We ran optB88-vdW on the ordered Sn₀.₂₅Si₀.₇₅(010) surface (Fmm2, no. 42) (14.5 Å layer with hydrogen surface passivation) and found that its theoretical band gap Eg is 0.67 eV. When HfS₂Se₂Sn (Cm, no. 8) is calculated with PBE+D3(BJ), the enthalpy of formation is -0.97 eV/atom. When a neutral O vacancy (site 3 of 4) in TaNbO5 (C2/m) (28-atom cell, from the pure elements) is calculated with LAK (remark: doubtful: it includes the strain energy of another functional's geometry), the energy of formation is 5.04 eV. When antimony at the cadmium position (next to 3 S and 1 Se) in ordered CdS₀.₅Se₀.₅ (P3m1, no. 156) (x_Sb = 25%) is calculated with PBE, the cell parameter along the c axis is 7.367 angstrom, the mean dopant-site bond length (CN = 4) is 2.891 angstrom and the volume change per atom is 2.265 %. When chlorine at the sulfur position (site 7 of 7) in ordered WS₁.₇₅Se₀.₂₅ (P3m1, no. 156) (1 in every 21 substituted) is calculated with LDA (remark: doubtful: it includes the strain energy of another functional's geometry), the substitution energy E_sub is 1.47 eV. We ran PBEsol on the (111) surface of CoAl3 (Pm-3m) (13.0 Å film) and found that its theoretical band gap Eg is 0.00 eV. When 4H-CSi is calculated with PBE, the cell length a is 3.100 angstrom and the cell parameter along the c axis is 10.15 angstrom. In the lab, it shows a = 3.08 Å (4H, may contain about 1 at% Al, X-ray diffraction). We ran r2SCAN on vacancy-ordered double perovskite Cs₂I₆Te and found that its cell length a is 11.90 angstrom, its mass density is 4.556 g/cc, its mean nearest-neighbour (NN) spacing is 3.234 angstrom and its minimum nearest-neighbour distance is 2.957 angstrom. Experimentally, it has a = 11.7 Å and a density of 4.83 g/cm³ (K2PtCl6 type, calculated from X-ray cell, X-ray powder diffraction). When the (100) surface of TaRuN (P4/nmm) (6.0 Å film) is calculated with PBE, the vacuum work function is 4.24 eV. We ran r2SCAN on the (001) surface of Zr2N (P42/mnm) (6.5 Å film) and found that its vacuum work function is 3.01 eV. When the CHf₂N₂Zr(001) surface (I4/mmm, no. 139) (6.9-Å-thick slab) is calculated with PBE, the electronic DOS in a window of about ±0.2 eV centered on the Fermi energy is 0.256 states/eV per atom. We ran PBEsol on a sheet of CdO₄Sn₃ (remark: doubtful: the average over energy may be far from the value at the Fermi level itself, and can even change the other way) and found that its electronic DOS in a window of about ±0.4 eV centered on the Fermi energy is 0.003 states/eV per atom. We ran PBEsol on CoTi₃ (Pm3̄m, no. 221) and found that its electronic DOS in a window of about ±0.4 eV centered on the Fermi energy is 1.666 states/eV per atom and its maximum phonon frequency at Γ (simulation cell) is 312.4 cm^-1. We ran r2SCAN on Al substituting for Sn (next to 6 S) in TiSn3S7Se (Cm) (1 in 6) and found that its substitution energy E_sub is -0.85 eV. When the CuPt-ordered In₀.₅Ga₀.₅As(112̄0) surface (4.2-Å-thick slab) is calculated with MS2, the electron affinity (EA) is 3.63 eV. We ran r2SCAN+D3(BJ) on a neutral Se vacancy (site 2 of 4) in WMoS2Se2 (P1) (24-atom cell) and found that its mean outward relaxation of the nearest neighbours around the defect is -0.054 angstrom and its maximum displacement of a host atom from its unrelaxed position is 0.070 angstrom. When phosphorus at the silicon position in ordered Ge₀.₈Si₀.₂ (I4̄m2, no. 119) (1 in every 6 substituted) is calculated with r2SCAN+rVV10 (remark: doubtful: it includes the strain energy of another functional's geometry), the substitution energy E_sub is 0.70 eV. When C₂GeSi₂Sn (P3m1, no. 156) is calculated with PBEsol, the V/N is 15.5 Å³/atom. When the Cr₂In(101) surface (I4/mmm, no. 139) (8.6-Å-thick slab) is calculated with r2SCAN+rVV10 (remark: doubtful: it includes the strain energy of another functional's geometry), the surface energy γ is 2.04 J/m². When ordered InTe₀.₅Se₀.₅ (P6₃mc, no. 186) is calculated with rev-vdW-DF2 (remark: without LO-TO splitting), the highest phonon wavenumber at q = 0 (without LO–TO splitting) is 204 cm^-1. When sulfur at the selenium position in 1T-Se₂Ti (1 in every 18 substituted) is calculated with PBE+D3(BJ), the electronic DOS in a window of about ±0.4 eV centered on the Fermi energy is 0.315 states/eV per atom. We ran r2SCAN+D3(BJ) on AlGaIn₂Se₂Te₂ (Pm, no. 6) and found that its theoretical minimum vertical band gap is 0.639 eV. We ran PBEsol on the S₂Sn(001) surface (Fd3̄m, no. 227) (7.8-Å-thick slab) and found that its surface energy γ is 0.38 J/m². When ScInN2 (P3m1) is calculated with PBEsol, the V/N is 14.9 Å³/atom. When a sheet of BiGeSbSe₄ (R3m, no. 160) (layer number N = 1) is calculated with LDA (remark: doubtful), the electron affinity (EA) is 4.83 eV. We ran PBE on the (100) surface of marcasite-type RuAs2 (Pnnm) (13.6 Å film) and found that its surface energy γ is 1.94 J/m². We ran PBEsol on aluminum at the zinc position (site 3 of 3) in ordered Mg₀.₅Zn₀.₅O (C2, no. 5) (1 in every 9 substituted) and found that its cell length a is 4.573 angstrom, its unit-cell edge length b is 13.66 angstrom, its cell parameter along the c axis is 4.559 angstrom, its mean dopant-site bond length (CN = 4) is 1.806 angstrom and its volume change per atom is 0.121 %. When a (111) film of In₃La (thickness ≈ 8 Å) is calculated with PBEsol, the electronic DOS in a window of about ±0.2 eV centered on the Fermi energy is 0.884 states/eV per atom. When a neutral aluminum vacancy defect in AlP (I4̄m2, no. 119) (-2% biaxial strain in the (001) plane, 32-atom supercell) is calculated with PBEsol, the theoretical widest gap in the density of states around EF is 0.925 eV and the theoretical ε(lowest unoccupied) − ε(highest occupied) is 0.000 eV. Measurements on undoped AlP (zincblende, F-43m) find a band gap of 2.49 eV (0 K, indirect). We ran PBE on neutral antisite silicon on the ruthenium sublattice in LaRu₂Si₂ (I4/mmm, no. 139) (simulation box of 25 atoms) and found that its electronic DOS in a window of about ±0.4 eV centered on the Fermi energy is 0.557 states/eV per atom. We ran LDA on C₂NbSi (P6₃mc, no. 186) and found that its bulk modulus B is 212 GPa. When a neutral Te-on-W antisite in WMoS2Te2 (P-6m2) (24-atom cell, from the pure elements) is calculated with rVV10, the energy of formation is 4.42 eV.